{"compound": "CdAlGaS4", "space_group": "I-4", "system": "superlattice, 1/1 stacking", "method": "SevenNet-0 (machine-learned potential)", "elastic stiffness constant C44 [GPa]": 28.10, "Γ-point frequency of the computational cell's topmost phonon branch [1/cm]": 403.8, "ν_VRH": 0.266, "longitudinal sound velocity v_l (polycrystalline) [km s⁻¹]": 4.223, "shear sound speed (polycrystalline) [km s⁻¹]": 2.383, "elastic-constant Debye temperature T_D [K]": 275.3}
{"compound": "WSeS", "space_group": "P-3m1", "system": "superlattice, 2/2 stacking", "method": "PBE+D3(BJ)", "electron band mass [m0]": 0.50}
{"compound": "CsSnI2Br perovskite", "space_group": "P4/mmm", "method": "GGA-PBEsol", "remark": "doubtful: the gap is so narrow that the bands may be crossed or inverted", "calculated band-gap energy [eV]": 0.12, "experimental value": "CsSnI2Br (phase not stated): optical gap 1.37 eV (Tauc plot)"}
{"compound": "WSeTe", "system": "freestanding sheet, two monolayers stacked with a 180° twist, tellurium above selenium", "method": "rev-vdW-DF2", "remark": "doubtful", "electron affinity [eV]": 4.69}
{"compound": "MnFeNi2Ge2", "space_group": "P-3m1", "system": "1 + 1 superlattice", "method": "revPBE", "density of states N(E) averaged over approximately E_F ± 0.4 eV [states/eV per atom]": 0.740, "spin polarisation in the vicinity of the Fermi level [%]": -35.56, "largest atomic spin magnetic moment [μ_B]": 3.143}
{"compound": "HfZrW2N4", "space_group": "P-6m2", "system": "2 + 2 superlattice", "method": "GGA-PBEsol", "ρ_calc [g/cc]": 13.24, "avg. NN distance r_NN [angstrom]": 2.192, "a [angstrom]": 2.925, "cell parameter along the c axis [angstrom]": 23.47, "average distance from Hf to its 6 nearest neighbors [angstrom]": 2.313, "average distance from Zr to its 6 nearest neighbors [angstrom]": 2.353}
{"compound": "B1 CdSe", "method": "GGA-PBE", "mean atomic volume [Å³ per atom]": 23.7, "experimental value": "CdSe (P63mc): volume 28.05 Å³/atom (diffraction)"}
{"compound": "hcp Nb", "method": "GGA-PBE", "ρ_calc [g/cc]": 8.296, "avg. NN distance r_NN [angstrom]": 2.863, "a [angstrom]": 2.863, "cell parameter along the c axis [angstrom]": 5.241, "average distance from Nb to its 12 nearest neighbors [angstrom]": 2.980, "experimental value": "Nb (bc cubic, Im-3m): density 8.57 g/cm³ (293 K)"}